## intermetallic WMo₈ (space group I4/mmm)
PET-MAD-S 1.6 (machine-learned potential) results
average volume per atom: 15.8 A^3/atom

## indium gallium antimonide InGa₅Sb₆ (space group R3), -2% (0001) biaxial strain
r²SCAN results
remark: without LO-TO splitting
ω_max(Γ): 232 cm⁻¹

## BeTe (beryllium telluride) (space group F-43m)
PBEsol results
static ε_r: 8.5

## intermetallic MgZrCo (space group Cmcm), under 3 GPa pressure
PBEsol results
DOS near E_F (about ±0.2 eV): 0.691 states/eV per atom

## zinc-blende manganese telluride
HSE06 results
magnetization M: 2.50 μB per atom

## CdGaSbTe (space group R3m)
PBEsol results
lowest ω_opt(Γ) (< 0 if imaginary): 33.66 cm⁻¹

## Hg₄SSe₂Te (space group P4/mmm), in the unit cell of Pb₄SSe₂Te
BLYP results
DOS near E_F (about ±0.2 eV): 0.901 states/eV per atom

## Mg3ZnSe4 (space group P-43m)
LDA results
electron effective mass m*: 0.16 m0

## intermetallic Co₄CuAgAl₂ (space group Cmmm)
PBEsol results
DOS near E_F (about ±0.2 eV): 1.303 states/eV per atom
spin polarization P close to the Fermi level: -73.61 %
maximum spin magnetic moment on a single atom: 1.065 μB

## LuSbO2 (space group C2/m)
r2SCAN+D3(BJ)-ATM results
average volume per atom: 16.6 A^3/atom

## MoPt2Ag (space group P4/mmm)
AM05 results
DOS near E_F (about ±0.2 eV): 0.552 states/eV per atom
mean carrier speed at the Fermi energy: 5.175 10⁵ m/s

## GaAl3As3P (space group Pmm2)
M11 results
calculated lowest direct bandgap: 6.275 eV

## LaNi₂SbC (space group Cmcm)
r²SCAN results
DOS near E_F (about ±0.2 eV): 0.741 states/eV per atom

## La₄S₄TeSe (space group C2/m)
HSE06 results
mean interatomic distance between lanthanum and its 6 nearest neighbouring atoms: 2.962 Å

## SrCa₂Te₂Se (space group C2/m)
PBEsol results
remark: doubtful: it relaxed to a cell whose proportions differ from the given one's by over 8%
formation energy from the elements: -1.79 eV atom⁻¹

## intermetallic Ir₂Cu₂Pt (space group C2/m)
r²SCAN results
lowest ω_opt(Γ) (< 0 if imaginary): 46.85 cm⁻¹

## CdZnSSe (space group Pmm2)
PET-MAD-S 1.6 (machine-learned potential) results
average volume per atom: 23.9 A^3/atom

## wurtzite-derived Mg₂PN₃, uniaxially strained by -0.5% along [001]
MACE-MPA-0 (machine-learned potential) results
E_strain: 0.142 meV per atom
uniaxial stress (tension positive): -0.817 GPa

## Sr₂AsCl (space group R-3m)
PET-OMat-S (machine-learned potential) results
elastic stiffness c44: 15.01 GPa
Poisson's ratio (Hill): 0.236
polycrystalline longitudinal sound velocity: 3.674 km s⁻¹
transverse sound velocity v_t of the polycrystalline aggregate: 2.160 km s⁻¹
elastic Debye temperature θ_D: 224.4 K

## Pb₂SSe (space group I4₁/amd)
DSH results
calculated lowest direct bandgap: 0.571 eV
observed: PbS0.5Se0.5 (alloy, Fm-3m): band gap = 0.33 eV (300 K)

## YTlSSe (space group P-6m2)
HSE06 results
elastic Debye temperature θ_D: 218.3 K

## In2SbBi (space group I-42d)
PBEsol results
formation energy from the elements: -0.01 eV atom⁻¹

## CdSnPAs (space group I212121), -1% biaxial strain in the (100) plane
N12 results
lowest ω_opt(Γ) (< 0 if imaginary): 51.42 cm⁻¹

## intermetallic ZrTa₂Ru₃ (space group P4/mmm)
optB88-vdW results
remark: doubtful: it includes the strain energy of another functional's geometry
formation energy from the elements: -0.42 eV atom⁻¹

## intermetallic La₃Ag₂Al (space group P-3m1)
LAK results
calculated bandgap energy: 0.00 eV

## intermetallic Zr₂TiCu (space group P4/mmm), +3% (100) biaxial strain, out-of-plane dimension fixed
PBEsol results
remark: without LO-TO splitting
ω_max(Γ): 211 cm⁻¹

## Zn₆MgS₆Se (space group R3m)
PET-OMat-S (machine-learned potential) results
average volume per atom: 21.1 A^3/atom

## Ge₂STe (space group R-3m)
HSE06 results
calculated lowest direct bandgap: 0.504 eV

## V₂GeC MAX phase
PBEsol results
formation energy from the elements: -0.59 eV atom⁻¹

## SrMgCdInSn (space group C2)
PBEsol results
average volume per atom: 26.9 A^3/atom

## intermetallic YRuAl₂ (space group Cmcm), in the unit cell of YCoAl₂
r²SCAN results
mean distance to the closest neighbouring atom: 2.576 Å
mean distance between the ruthenium site and the 9 closest atoms: 2.655 Å

## ZrSi₄C₂Ge₃ (space group Imm2)
r²SCAN results
DOS near E_F (about ±0.2 eV): 0.292 states/eV per atom